DFT results

r²SCAN run on Cu₂Al₂Se₃Te [C2] finished: conduction-band effective mass = 0.16 m0
PBEsol run on Cu₂Ga₂SeTe₃ [C2] (remark: without LO-TO splitting) finished: highest-frequency Γ mode without LO–TO splitting = 223 1/cm
PET-OMat-S (machine-learned potential) run on BaCaMg [I4mm] finished: atomic volume = 41.8 Å3/atom
CAM-B3LYP run on Lu₂C₃N₆ [R3̄c] finished: calculated band gap Eg = 8.33 eV
HSE06 run on Mo₃Ni [Pm3̄n], using the Ta₃Ni cell parameters (remark: doubtful: the cells may be in different spin or electronic states, so their differences needn't come from the stated change) finished: DOS near EF (about ±0.2 eV) = 0.878 states/eV per atom
r²SCAN run on CaAl2ZrO6 [R3] (remark: without LO-TO splitting) finished: highest-frequency Γ mode without LO–TO splitting = 758 1/cm
PBEsol run on HfTi2O [Cmmm] finished: atomic volume = 14.2 Å3/atom
N12 run on CsAgO₂ [Pmmm] finished: B0 = 40 GPa
HSE06 run on Sr2Au2AsPO8 [Amm2] finished: B0 = 90 GPa
HSE06 run on LiCuIn₂Te₄ [I4̄2m] finished: calculated band gap Eg = 1.19 eV
r2SCAN+D3(BJ) run on As4Se4Br3Cl [Cm] finished: minimum optical phonon frequency ω_min at the Γ point (imaginary modes negative) = 21.83 1/cm
HSE06 run on CoB [P-6m2], on the lattice of RuB finished: DOS near EF (about ±0.2 eV) = 0.242 states/eV per atom, degree of spin polarisation around EF = -7.95 %, max. atomic spin moment ms = 1.698 μ_B
PBEsol run on LiNa₂CuO₂ [I4/mmm] finished: mean long-wavelength refractive index = 1.984
PBEsol run on wurtzite HgSe finished: atomic volume = 28.9 Å3/atom [measured: HgSe (F-43m): volume = 28.07 Å³/atom (diffraction)]
PBEsol run on LaMn₂Si₂ [I4/mmm] (remark: without LO-TO splitting) finished: highest-frequency Γ mode without LO–TO splitting = 386 1/cm
PBEsol run on Cs₂SnH₆ [P3̄m1] finished: atomic volume = 17.1 Å3/atom
r²SCAN run on Zn₅Ag₃Al₄ [Cm] finished: B0 = 88 GPa
HSE06 run on BeZnCdTe₃ [Cc] finished: unit-cell edge length a = 7.438 Å, cell length b = 13.04 Å, lattice parameter c = 7.385 Å, mass density = 5.560 g/cm^3, mean nearest-neighbour distance = 2.546 Å, angle between the a and c axes of the conventional cell = 108.2 degrees
PBEsol run on Hf2S [P63/mmc], -1.2% biaxial strain in the (10-10) plane finished: energy relative to the unstrained structure = 4.288 meV per atom, ⟨σ∥⟩ (tension positive) = -3.190 GPa
r²SCAN run on Zn₃SeTe₂ [P3m1] finished: atomic volume = 26.6 Å3/atom
r²SCAN run on MgZn₄Se₂Te₃ [R3m] finished: atomic volume = 27.1 Å3/atom
BLYP run on MgCu₂SiSeTe₃ [Cm], (001) biaxial strain, ε = +0.75% finished: energy relative to the unstrained structure = 0.557 meV per atom, ⟨σ∥⟩ (tension positive) = 0.430 GPa
PBEsol run on Au₂HgSiS₂Se₂ [C2] (remark: without LO-TO splitting) finished: highest-frequency Γ mode without LO–TO splitting = 481 1/cm
Stillinger-Weber (force field) run on Cd₂ZnSe₂Te [P3m1] finished: minimum optical phonon frequency ω_min at the Γ point (imaginary modes negative) = 57.01 1/cm